Crystal & Space group & Case & Method & Remark & Result & observed \\
\hline
FeSe & P6$_3$mc & - & rev-vdW-DF2 & - & volume per atom 16.2 Å^3/atom & FeSe (P4/nmm): volume 19.65 Å³/atom (293 K, diffraction) \\
Co$_2$RhTa & P4/mmm & biaxial ε$_∥$ = +1.5%, (100) plane & PBE & - & lowest optical phonon frequency at Γ (imaginary shown as negative) 123.7 cm-1 & - \\
MoAg & Pm-3m & - & PBEsol & doubtful & average band velocity magnitude at E$_F$ 4.071 10⁵ m/s & - \\
cubic Cu$_3$N & - & - & AM05 & - & computed minimum direct energy gap 0.779 eV & Cu3N (Pm-3m): smallest direct gap 1.79 eV (direct Tauc gap, N-rich film sputtered in pure N2 at 3.5 Pa, surface oxidised, transmission) \\
NbCrS$_4$ & P$\bar{6}$m2 & - & rVV10 & doubtful & lowest optical phonon frequency at Γ (imaginary shown as negative) 25.33 cm-1 & - \\
GaInSe$_2$Te & R3m & - & r2SCAN+rVV10 & - & mean density of states in a window of roughly ±0.2 eV centred on E$_F$ 0.203 states/eV per atom & - \\
SnPdSb$_2$ & R3m & +0.75% shear deformation between [11$\bar{2}$0] and [1$\bar{1}$00] & PBEsol & - & ⟨d$_{NN}$⟩ 2.650 Å; distance from palladium to the closest atom in its first coordination shell 2.586 Å; maximum first-shell bond length around palladium 2.614 Å & - \\
ZrTiN$_2$ & P$\bar{6}$m2 & biaxial ε$_∥$ = +3%, (10$\bar{1}$0) plane & PBE & - & volume per atom 11.4 Å^3/atom & - \\
BC8 Si & - & - & PET-OMAD-S (machine-learned potential) & - & volume per atom 18.0 Å^3/atom & volume 18.26 Å³/atom (diffraction) \\
Mg4Cd3O7 & R-3m & on the lattice of Mg4Zn3O7 & r2SCAN & - & hole eff. mass (directional harmonic avg.) 1.164 m_e & - \\
GaBP$_2$ & P3m1 & - & PET-OMat-S (machine-learned potential) & - & c$_{44}$ 69.51 GPa; ν (Hill average) 0.207; calculated Vickers hardness (empirical relation) 11.21 GPa; longitudinal wave speed c$_L$ in a polycrystal 7.376 km/s; transverse elastic wave velocity in the polycrystal 4.483 km/s; Debye temperature from elastic wave velocities 585.0 K & - \\
MgGeN$_2$ & R3m & biaxial ε$_∥$ = -1.6%, (0001) plane & r2SCAN & - & volume per atom 11.6 Å^3/atom & - \\
PbCs$_2$O$_3$ & Cmc2$_1$ & pressurized to 1 GPa & PBEsol & - & a-axis length 11.21 Å; b-axis lattice constant 7.666 Å; cell parameter along the c axis 6.048 Å; ρ$_{calc}$ 6.657 g cm⁻³; ⟨d$_{NN}$⟩ 2.373 Å; distance from cesium to the closest atom in its first coordination shell 2.893 Å & PbCs2O3 (Cmc21): a = 11.32, b = 7.84, c = 6.05 Å (on the paper's own axes) \\
SnMgN$_2$ & R3m & - & PET-OMAD-S (machine-learned potential) & - & volume per atom 14.1 Å^3/atom & - \\
TiBaO$_2$S & Pm & -1.6% [010] uniaxial strain & PBE & - & computed minimum direct energy gap 1.790 eV & - \\
AlIn$_2$P$_2$Sb & P3m1 & - & PET-OMat-S (machine-learned potential) & - & E$_f$ -0.21 eV/atom & - \\